First-principles data

Cs2LiBiO4 [Cmc21] by a learned potential, harmonic, on a structure that the potential relaxed and DFT didn't → frequency of the softest zone-centre optic mode with a machine-learning interatomic potential (negative when imaginary) 40 cm^-1, highest Γ-point phonon frequency without LO-TO splitting (machine-learning potential) 692 cm^-1, lowest phonon frequency at cell-doubling wavevectors from a machine-learning potential (negative if imaginary) 24 cm^-1, MLIP minimum phonon frequency ω_min (negative if imaginary, otherwise 0) 0 cm^-1, maximum phonon frequency (machine-learning potential) 693 cm^-1, mean phonon frequency ⟨ω⟩ (MLIP) 250 cm^-1
GdReH4 [Cmcm], element: H by a learned potential, harmonic, on a structure that the potential relaxed and DFT didn't → frequency of the softest zone-centre optic mode with a machine-learning interatomic potential (negative when imaginary) 89 cm^-1, highest Γ-point phonon frequency without LO-TO splitting (machine-learning potential) 1859 cm^-1, lowest phonon frequency at cell-doubling wavevectors from a machine-learning potential (negative if imaginary) -27 cm^-1, MLIP minimum phonon frequency ω_min (negative if imaginary, otherwise 0) -28 cm^-1, maximum phonon frequency (machine-learning potential) 1860 cm^-1
CaInSn [P6_3mc, hexagonal] by a learned potential, harmonic, on a structure that the potential relaxed and DFT didn't → frequency of the softest zone-centre optic mode with a machine-learning interatomic potential (negative when imaginary) 45 cm^-1, highest Γ-point phonon frequency without LO-TO splitting (machine-learning potential) 180 cm^-1, lowest phonon frequency at cell-doubling wavevectors from a machine-learning potential (negative if imaginary) -23 cm^-1, MLIP minimum phonon frequency ω_min (negative if imaginary, otherwise 0) -23 cm^-1, maximum phonon frequency (machine-learning potential) 187 cm^-1
CaMg4Ag2Ge2 [P4/mmm, tetragonal], element: Ca by a learned potential, harmonic, on a structure that the potential relaxed and DFT didn't → frequency of the softest zone-centre optic mode with a machine-learning interatomic potential (negative when imaginary) 85 cm^-1, highest Γ-point phonon frequency without LO-TO splitting (machine-learning potential) 290 cm^-1, lowest phonon frequency at cell-doubling wavevectors from a machine-learning potential (negative if imaginary) 35 cm^-1, MLIP minimum phonon frequency ω_min (negative if imaginary, otherwise 0) 0 cm^-1, maximum phonon frequency (machine-learning potential) 319 cm^-1, mean phonon frequency ⟨ω⟩ (MLIP) 159 cm^-1
CsON3H2 [Pnma, orthorhombic] by a learned potential, harmonic, on a structure that the potential relaxed and DFT didn't → frequency of the softest zone-centre optic mode with a machine-learning interatomic potential (negative when imaginary) 10 cm^-1, highest Γ-point phonon frequency without LO-TO splitting (machine-learning potential) 3553 cm^-1, lowest phonon frequency at cell-doubling wavevectors from a machine-learning potential (negative if imaginary) 6 cm^-1, MLIP minimum phonon frequency ω_min (negative if imaginary, otherwise 0) 0 cm^-1, maximum phonon frequency (machine-learning potential) 3593 cm^-1, mean phonon frequency ⟨ω⟩ (MLIP) 796 cm^-1
NaCa4B3O9 [C2] by a learned potential, harmonic, on a structure that the potential relaxed and DFT didn't → frequency of the softest zone-centre optic mode with a machine-learning interatomic potential (negative when imaginary) -57 cm^-1, highest Γ-point phonon frequency without LO-TO splitting (machine-learning potential) 1319 cm^-1, lowest phonon frequency at cell-doubling wavevectors from a machine-learning potential (negative if imaginary) -68 cm^-1, MLIP minimum phonon frequency ω_min (negative if imaginary, otherwise 0) -71 cm^-1, maximum phonon frequency (machine-learning potential) 1425 cm^-1
Na4Bi2Te [I4/mmm, tetragonal] by PET-MAD, harmonic (on a structure that the potential relaxed and DFT didn't) → frequency of the softest zone-centre optic mode with a machine-learning interatomic potential (negative when imaginary) -59 cm^-1, highest Γ-point phonon frequency without LO-TO splitting (machine-learning potential) 189 cm^-1, lowest phonon frequency at cell-doubling wavevectors from a machine-learning potential (negative if imaginary) -59 cm^-1, MLIP minimum phonon frequency ω_min (negative if imaginary, otherwise 0) -59 cm^-1, maximum phonon frequency (machine-learning potential) 203 cm^-1
Zn2GeSiN4 [Pc, monoclinic], element: Ge by a learned potential, harmonic, on a structure that the potential relaxed and DFT didn't → frequency of the softest zone-centre optic mode with a machine-learning interatomic potential (negative when imaginary) 141 cm^-1, highest Γ-point phonon frequency without LO-TO splitting (machine-learning potential) 899 cm^-1, lowest phonon frequency at cell-doubling wavevectors from a machine-learning potential (negative if imaginary) 109 cm^-1, MLIP minimum phonon frequency ω_min (negative if imaginary, otherwise 0) 0 cm^-1, maximum phonon frequency (machine-learning potential) 993 cm^-1, mean phonon frequency ⟨ω⟩ (MLIP) 468 cm^-1
TaO(PO4) [Imm2] by a learned potential, harmonic, on a structure that the potential relaxed and DFT didn't → frequency of the softest zone-centre optic mode with a machine-learning interatomic potential (negative when imaginary) 25 cm^-1, highest Γ-point phonon frequency without LO-TO splitting (machine-learning potential) 1128 cm^-1, lowest phonon frequency at cell-doubling wavevectors from a machine-learning potential (negative if imaginary) 66 cm^-1, MLIP minimum phonon frequency ω_min (negative if imaginary, otherwise 0) 0 cm^-1, maximum phonon frequency (machine-learning potential) 1271 cm^-1, mean phonon frequency ⟨ω⟩ (MLIP) 497 cm^-1
Nb6Sn2B [P-62m, hexagonal], element: Sn by a learned potential, harmonic, on a structure that the potential relaxed and DFT didn't → frequency of the softest zone-centre optic mode with a machine-learning interatomic potential (negative when imaginary) 94 cm^-1, highest Γ-point phonon frequency without LO-TO splitting (machine-learning potential) 578 cm^-1, lowest phonon frequency at cell-doubling wavevectors from a machine-learning potential (negative if imaginary) 63 cm^-1, MLIP minimum phonon frequency ω_min (negative if imaginary, otherwise 0) 0 cm^-1, maximum phonon frequency (machine-learning potential) 601 cm^-1, mean phonon frequency ⟨ω⟩ (MLIP) 211 cm^-1
YMo2B6 [Immm, orthorhombic], element: Y by PET-MAD, harmonic (on a structure that the potential relaxed and DFT didn't) → frequency of the softest zone-centre optic mode with a machine-learning interatomic potential (negative when imaginary) 98 cm^-1, highest Γ-point phonon frequency without LO-TO splitting (machine-learning potential) 869 cm^-1, lowest phonon frequency at cell-doubling wavevectors from a machine-learning potential (negative if imaginary) 68 cm^-1, MLIP minimum phonon frequency ω_min (negative if imaginary, otherwise 0) 0 cm^-1, maximum phonon frequency (machine-learning potential) 869 cm^-1, mean phonon frequency ⟨ω⟩ (MLIP) 442 cm^-1
CaGeP2S6 [P2_1, monoclinic] by a learned potential, harmonic, on a structure that the potential relaxed and DFT didn't → frequency of the softest zone-centre optic mode with a machine-learning interatomic potential (negative when imaginary) 55 cm^-1, highest Γ-point phonon frequency without LO-TO splitting (machine-learning potential) 641 cm^-1, lowest phonon frequency at cell-doubling wavevectors from a machine-learning potential (negative if imaginary) 38 cm^-1, MLIP minimum phonon frequency ω_min (negative if imaginary, otherwise 0) 0 cm^-1, maximum phonon frequency (machine-learning potential) 648 cm^-1, mean phonon frequency ⟨ω⟩ (MLIP) 257 cm^-1
YbZnGa [P6_3/mmc, hexagonal] by a learned potential, harmonic, on a structure that the potential relaxed and DFT didn't → frequency of the softest zone-centre optic mode with a machine-learning interatomic potential (negative when imaginary) 22 cm^-1, highest Γ-point phonon frequency without LO-TO splitting (machine-learning potential) 218 cm^-1, lowest phonon frequency at cell-doubling wavevectors from a machine-learning potential (negative if imaginary) -38 cm^-1, MLIP minimum phonon frequency ω_min (negative if imaginary, otherwise 0) -38 cm^-1, maximum phonon frequency (machine-learning potential) 224 cm^-1
LiCa4B3O9 [C2, monoclinic] by a learned potential, harmonic, on a structure that the potential relaxed and DFT didn't → frequency of the softest zone-centre optic mode with a machine-learning interatomic potential (negative when imaginary) -13 cm^-1, highest Γ-point phonon frequency without LO-TO splitting (machine-learning potential) 1334 cm^-1, lowest phonon frequency at cell-doubling wavevectors from a machine-learning potential (negative if imaginary) -84 cm^-1, MLIP minimum phonon frequency ω_min (negative if imaginary, otherwise 0) -84 cm^-1, maximum phonon frequency (machine-learning potential) 1437 cm^-1
Ba3ZrO5 [P4/mmm, tetragonal] by a learned potential, harmonic, on a structure that the potential relaxed and DFT didn't → frequency of the softest zone-centre optic mode with a machine-learning interatomic potential (negative when imaginary) 32 cm^-1, highest Γ-point phonon frequency without LO-TO splitting (machine-learning potential) 586 cm^-1, lowest phonon frequency at cell-doubling wavevectors from a machine-learning potential (negative if imaginary) 8 cm^-1, MLIP minimum phonon frequency ω_min (negative if imaginary, otherwise 0) 0 cm^-1, maximum phonon frequency (machine-learning potential) 834 cm^-1, mean phonon frequency ⟨ω⟩ (MLIP) 238 cm^-1
YCI [C2/m, monoclinic] by PET-MAD, harmonic (on a structure that the potential relaxed and DFT didn't) → frequency of the softest zone-centre optic mode with a machine-learning interatomic potential (negative when imaginary) 58 cm^-1, highest Γ-point phonon frequency without LO-TO splitting (machine-learning potential) 1524 cm^-1, lowest phonon frequency at cell-doubling wavevectors from a machine-learning potential (negative if imaginary) 14 cm^-1, MLIP minimum phonon frequency ω_min (negative if imaginary, otherwise 0) 0 cm^-1, maximum phonon frequency (machine-learning potential) 1524 cm^-1, mean phonon frequency ⟨ω⟩ (MLIP) 262 cm^-1 [measured: highest zone-centre phonon = 1588 cm⁻¹ (Raman)]
Na3PO4 [P2_12_12, orthorhombic] by a learned potential, harmonic, on a structure that the potential relaxed and DFT didn't → frequency of the softest zone-centre optic mode with a machine-learning interatomic potential (negative when imaginary) 50 cm^-1, highest Γ-point phonon frequency without LO-TO splitting (machine-learning potential) 1103 cm^-1, lowest phonon frequency at cell-doubling wavevectors from a machine-learning potential (negative if imaginary) -70 cm^-1, MLIP minimum phonon frequency ω_min (negative if imaginary, otherwise 0) -70 cm^-1, maximum phonon frequency (machine-learning potential) 1127 cm^-1
Th2SiP6O21 [P2_1, monoclinic] by PET-MAD, harmonic, on a structure that the potential relaxed and DFT didn't → frequency of the softest zone-centre optic mode with a machine-learning interatomic potential (negative when imaginary) 34 cm^-1, highest Γ-point phonon frequency without LO-TO splitting (machine-learning potential) 1249 cm^-1, lowest phonon frequency at cell-doubling wavevectors from a machine-learning potential (negative if imaginary) -3 cm^-1, maximum phonon frequency (machine-learning potential) 1256 cm^-1
Nb2GeB2 [P-6m2, hexagonal], element: Ge by a learned potential, harmonic, on a structure that the potential relaxed and DFT didn't → frequency of the softest zone-centre optic mode with a machine-learning interatomic potential (negative when imaginary) 164 cm^-1, highest Γ-point phonon frequency without LO-TO splitting (machine-learning potential) 741 cm^-1, lowest phonon frequency at cell-doubling wavevectors from a machine-learning potential (negative if imaginary) 105 cm^-1, MLIP minimum phonon frequency ω_min (negative if imaginary, otherwise 0) 0 cm^-1, maximum phonon frequency (machine-learning potential) 758 cm^-1, mean phonon frequency ⟨ω⟩ (MLIP) 366 cm^-1
Re2O5 [P6/mmm, hexagonal] by a learned potential, harmonic, on a structure that the potential relaxed and DFT didn't → frequency of the softest zone-centre optic mode with a machine-learning interatomic potential (negative when imaginary) 36 cm^-1, highest Γ-point phonon frequency without LO-TO splitting (machine-learning potential) 777 cm^-1, lowest phonon frequency at cell-doubling wavevectors from a machine-learning potential (negative if imaginary) -96 cm^-1, MLIP minimum phonon frequency ω_min (negative if imaginary, otherwise 0) -96 cm^-1, maximum phonon frequency (machine-learning potential) 834 cm^-1
Li2SrMg2Pt [P-3m1, trigonal], element: Sr by a learned potential, harmonic, on a structure that the potential relaxed and DFT didn't → frequency of the softest zone-centre optic mode with a machine-learning interatomic potential (negative when imaginary) 25 cm^-1, highest Γ-point phonon frequency without LO-TO splitting (machine-learning potential) 380 cm^-1, lowest phonon frequency at cell-doubling wavevectors from a machine-learning potential (negative if imaginary) 8 cm^-1, MLIP minimum phonon frequency ω_min (negative if imaginary, otherwise 0) 0 cm^-1, maximum phonon frequency (machine-learning potential) 392 cm^-1, mean phonon frequency ⟨ω⟩ (MLIP) 196 cm^-1
Pb3GeS4 [P-1, triclinic] by a learned potential, harmonic, on a structure that the potential relaxed and DFT didn't → frequency of the softest zone-centre optic mode with a machine-learning interatomic potential (negative when imaginary) 40 cm^-1, highest Γ-point phonon frequency without LO-TO splitting (machine-learning potential) 291 cm^-1, lowest phonon frequency at cell-doubling wavevectors from a machine-learning potential (negative if imaginary) 27 cm^-1, MLIP minimum phonon frequency ω_min (negative if imaginary, otherwise 0) 0 cm^-1, maximum phonon frequency (machine-learning potential) 297 cm^-1, mean phonon frequency ⟨ω⟩ (MLIP) 143 cm^-1
Na2PdTe [Cmcm, orthorhombic], element: Na by PET-OMAD, harmonic (on a structure that the potential relaxed and DFT didn't) → frequency of the softest zone-centre optic mode with a machine-learning interatomic potential (negative when imaginary) 55 cm^-1, highest Γ-point phonon frequency without LO-TO splitting (machine-learning potential) 228 cm^-1, lowest phonon frequency at cell-doubling wavevectors from a machine-learning potential (negative if imaginary) 30 cm^-1, MLIP minimum phonon frequency ω_min (negative if imaginary, otherwise 0) 0 cm^-1, maximum phonon frequency (machine-learning potential) 230 cm^-1, mean phonon frequency ⟨ω⟩ (MLIP) 117 cm^-1
Sc2Mg5Ir3 [P4/mbm, tetragonal], element: Sc by a learned potential, harmonic, on a structure that the potential relaxed and DFT didn't → frequency of the softest zone-centre optic mode with a machine-learning interatomic potential (negative when imaginary) 13 cm^-1, highest Γ-point phonon frequency without LO-TO splitting (machine-learning potential) 373 cm^-1, lowest phonon frequency at cell-doubling wavevectors from a machine-learning potential (negative if imaginary) -55 cm^-1, MLIP minimum phonon frequency ω_min (negative if imaginary, otherwise 0) -55 cm^-1, maximum phonon frequency (machine-learning potential) 379 cm^-1